L12 AuAg3 in Pm-3m, (111) face, 9.4 Å film; PBEsol; workfunction 4.71 eV
HfSnO4 in C2/m; HSE06@PBE; computed bandgap 4.21 eV
InBP2 in P3m1, neutral P monovacancy (4-fold site), 36-atom cell, from the pure elements; PBEsol; energy of formation -0.47 eV
EuO in Fm-3m, (110) surface, 5.3 Å film; PBEsol (remark: doubtful); mean density of states in a window of roughly ±0.2 eV centred on EF 0.916 states/eV per atom; DOS spin polarization near EF 91.76 %
BaGa2H2 in P-3m1, Al substituting for Ga, 1 in 12; AM05; mean density of states in a window of roughly ±0.4 eV centred on EF 0.073 states/eV per atom
In2Ga2SSe3 in P3m1, neutral Se-on-S antisite, 32-atom cell, from the pure elements; SevenNet-l3i5+D3(BJ) (machine-learned potential); energy of formation 0.13 eV
Al3GaSb4 in P-43m; PET-OMat-S (machine-learned potential); volume 30.2 Å³/atom
GeSiO4 in C2221; SevenNet-0 (machine-learned potential); formation energy -2.24 eV/atom
MgCd2ZnO4 in P3m1, In substituting for Cd (site 1 of 2), 1 in 8; LDA (remark: doubtful: it includes the strain energy of another functional's geometry); ΔE_sub -0.87 eV
MgZn2O3, (010) film, about 15 Å thick ({110} on the underlying cubic axes); HSE06; valence band maximum below the vacuum level 7.11 eV
NaLiTa2O6 in R3; PBEsol (remark: doubtful); harmonic average of the effective mass of holes over crystal directions 2.166 m_e
Bi3SbSe6, sheet; PBEsol; EA 5.10 eV
2H-AlP, (10-10) face, 6.7 Å film; PBEsol; average nearest-neighbour interatomic distance 2.307 angstrom; vertical distance between the film's topmost and bottommost nuclei 4.887 angstrom; minimum nearest-neighbour distance 2.267 angstrom
HfTiN in Pmn21, (100) face, 4.7 Å film; BLYP; mean density of states in a window of roughly ±0.2 eV centred on EF 1.006 states/eV per atom
laitakarite (Bi4Se3) in R-3m, neutral Bi vacancy (next to 3 Bi and 3 Se), 28-atom cell; PBE+D3(BJ); average outward movement of the atoms coordinating the defect site -0.161 angstrom; largest displacement of a host atom 0.307 angstrom
GaAlN2 in P3m1, (11-20) surface, 4.7 Å film; LDA (remark: doubtful: it includes the strain energy of another functional's geometry); surface energy 2.36 J/m2
HfSnS4, (110)-cut slab, about 8 Å thick ({100} on the underlying cubic axes), with Te for the outermost S; HSE06@PBE; EA 4.99 eV
simple cubic Ge, neutral native Ge interstitial, 32-atom cell, from the pure elements; GFN1-xTB (tight binding); energy of formation 1.05 eV
In5P2As3 in R3m; PET-MAD-S 1.6 (machine-learned potential); B0 59 GPa
MgIn in R-3m; PET-MAD-S 1.6 (machine-learned potential); volume 22.7 Å³/atom; vs measured: MgIn (P4/mmm): volume = 23.03 Å³/atom (diffraction)
Ni3Fe, (111)-cut slab, about 8 Å thick; revPBE; total magnetic moment per atom 1.19 Bohr magnetons per atom
Hf2IrAgSn2 in R3m, neutral native Hf interstitial, 24-atom cell, from the pure elements; LDA; energy of formation 1.92 eV
CsCl-type VMn, (110) face, 15.9 Å film; LDA (remark: doubtful); mean density of states in a window of roughly ±0.2 eV centred on EF 0.697 states/eV per atom
PtTe2 in P-3m1; PBEsol; volume 24.0 Å³/atom; vs measured: volume = 24.43 Å³/atom (diffraction)